Calculated properties

a (11$\bar{2}$0)-oriented MgSiN$_2$ surface (space group R$\bar{3}$m, rhombohedral) (5.7 Å thick) was studied in DFT (PBE) (remark: doubtful: it includes the strain energy of another functional's geometry), where its γ$_{surf}$ equals 1.7 J m-2.
Within PET-OMat-S (machine-learned potential), the neutral antimony self-interstitial in rocksalt LaSb (space group Fm$\bar{3}$m, cubic) (in the lanthanum-rich limit, using a cell of 32 atoms) is found to have an E$_f$ of 4.8 eV.
Sb substituting for Sn (next to 2 Ge and 2 Si) in Si5GeSn4 (space group Cm) (25% Sb) was studied in MS2, where its calculated highest occupied to lowest unoccupied eigenvalue gap equals 0.000 eV.
Within SevenNet-l3i5 (machine-learned potential), GeSnSiN$_4$ (space group I2$_1$2$_1$2$_1$, orthorhombic) is found to have a polycrystalline transverse sound velocity of 3.804 km s⁻¹ and a Debye temperature from elastic constants of 550.1 K.
Within DFT (LDA), a tellurium substitutional on bromine in vacancy-ordered double perovskite K$_2$PtBr$_6$ (space group Fm$\bar{3}$m, cubic) (on 1 of 24 sublattice sites) is found to have a ⟨d$_{NN}$⟩ at the dopant site of 2.697 Å and a per-atom volume change ΔV/V$_0$ of -0.521 %.
Within DFT (r2SCAN), a neutral nitrogen interstitial in hexagonal close-packed Pd (36-atom simulation cell) (remark: doubtful) is found to have a D(E) averaged from about 0.4 eV below to about 0.4 eV above E$_F$ of 1.405 states/eV per atom.
Within HSE03, Bi substituting for Cd (site 1 of 2) in Mg2Cd3ZnTe6 (space group P2) (1 in 6) (remark: doubtful) is found to have a net μ$_{spin}$ per cell of 1 Bohr magnetons.
Within HSE06+D3(BJ), a neutral Al-on-As antisite in zinc-blende AlAs (space group F-43m) (32-atom cell) is found to have a calculated largest spacing between adjacent energy levels near the Fermi level of 1.070 eV and a calculated highest occupied to lowest unoccupied eigenvalue gap of 0.000 eV. When undoped AlAs (F-43m) is measured, the band gap is 2.2 eV (298 K).
Within PBE+D3(BJ), a neutral tellurium antisite on the selenium site (site 1 of 3) in Hg$_2$Mg$_4$Se$_3$Te$_3$ (space group P3m1, trigonal) (48-atom simulation cell, with respect to the elemental phases) (remark: doubtful: it includes the strain energy of another functional's geometry) is found to have an E$_f$ of 0.4 eV.
Within PBE+D3, a sheet of AgGaBr4 (space group C2/m) (1 layer) is found to have a VBM depth below vacuum of 6.0 eV.
Within rev-vdW-DF2, a 2D sheet of orthorhombic SnSe (space group Pnma, orthorhombic) (1L) is found to have a VBM depth below vacuum of 4.5 eV. In the lab, SnSe (orthorhombic (GeS-type, Pnma)) shows an ionisation energy of 4.92 eV ((100) face, XPS secondary cut-off).
Within DFT (LDA), Al$_5$As$_4$Sb (space group R3m, rhombohedral) is found to have a calculated direct band gap of 0.602 eV.